Q: What does PBE give for ordered Ga0.5In0.5Sb [P3m1, #156]?
A: The ΔE_f is -0.12 eV per atom.

Q: What does revPBE give for an ordered In0.5Al0.5P0.5Sb0.5(11-20) slab [R3m, #160] (t_film = 6.4 Å)?
A: The ionization energy is 4.88 eV.

Task: estimate the SCAN result for a neutral tungsten monovacancy (V_{W}) in WTaO4 [P-421m, #113] (periodic cell with 24 atoms).
Answer: electronic DOS in a window of about ±0.4 eV centered on the Fermi energy 0.287 states/eV per atom

Task: estimate the r2SCAN result for Bi substituting for S (next to 3 Mo) in MoHfS4 [P-6m2] (25% Bi).
Answer: electronic DOS in a window of about ±0.4 eV centered on the Fermi energy 0.524 states/eV per atom

Task: estimate the PBEsol result for gallium nitride [R-3m, #166].
Answer: highest Γ-point phonon frequency of the simulation cell 861.4 cm-1

Q: What does r2SCAN+rVV10 give for a neutral cesium monovacancy (V_{Cs}) in ordered Cs0.25K0.75I0.25Br0.75 [Pm-3m, #221] (periodic cell with 32 atoms)?
A: The total spin magnetic moment of the cell is 1 Bohr magnetons and the largest atomic spin magnetic moment is 0.099 Bohr magnetons.

Task: estimate the r2SCAN result for Cu3SbSe4 [I-42m] (remark: doubtful: it includes the strain energy of another functional's geometry).
Answer: ΔE_f -0.23 eV per atom
As measured, it has a formation enthalpy of -178.6 kJ/mol (powder, 298 K, EMF).

Task: estimate the r2SCAN+rVV10 result for boron replacing carbon (B_{C}) (site 2 of 2) in 4H-silicon carbide (substituted fraction x = 1/16).
Answer: calculated largest energy gap near the Fermi level 1.822 eV and calculated highest occupied to lowest unoccupied eigenvalue gap 0.000 eV
As measured, undoped SiC (4H, P63mc) has a band gap of 3.26 eV (indirect).

Q: What does r2SCAN give for a TiNbO4(100) slab [I-4m2, #119] (t_film = 3.9 Å)?
A: The electronic DOS in a window of about ±0.2 eV centered on the Fermi energy is 0.401 states/eV per atom, the largest atomic spin magnetic moment is 0.001 Bohr magnetons and the spin polarisation near the Fermi level is 22.83 %.

Task: estimate the PBEsol result for the (0001) surface of D019 Fe3Ge [P63/mmc] (6.2 Å film).
Answer: surface formation energy 1.90 J/m^2

Q: What does HSE06 give for In6P2As2BiSb [C2, #5] (remark: doubtful: it includes the strain energy of another functional's geometry)?
A: The energy of mixing ΔE_mix (reference states: In3PAsSb and In3PAsBi, both in space group Imm2) is 4.689 meV per atom.

Task: estimate the MACE-MPA-0 (machine-learned potential) result for a neutral silver monovacancy (V_{Ag}) in AgCuAl2 [P2/m, #10] (32-atom cell, chemical potentials of the pure elements).
Answer: formation energy E_f 0.50 eV

Task: estimate the PBEsol result for silver indium telluride [R3m, #160].
Answer: volume 26.4 Å³ per atom
As measured, AgInTe2 (I-42d) has a volume of 33.02 Å³/atom (diffraction).

Task: estimate the rigid-ion Morse (force field) result for MgSiO3 [C2/m] (remark: without LO-TO splitting).
Answer: highest Γ-point phonon frequency 924 cm-1
In the lab, MgSiO3 (R-3) shows a highest zone-centre phonon of 802 cm⁻¹ (powder, 293 K, Raman spectroscopy).

Task: estimate the PET-OMAD-S (machine-learned potential) result for ordered Hf0.5Zr1.5Ga [Fmm2, #42].
Answer: Voigt–Reuss–Hill shear modulus 51.87 GPa, VRH Young's modulus 133.3 GPa, highest Γ-point phonon frequency of the simulation cell 231.2 cm-1, energy of mixing ΔE_mix (reference states: Zr2Ga and Hf2Ga, both in space group I4/mcm) -0.374 meV per atom, Voigt-Reuss-Hill Poisson ratio ν_VRH 0.285 and polycrystalline longitudinal elastic wave velocity v_l 4.539 km/s

Task: estimate the PBE+D3(BJ) result for an isolated sheet of ordered In0.5Ga0.5Se [P63mc, #186] (N = 3 layers) (remark: doubtful).
Answer: ionization energy 5.17 eV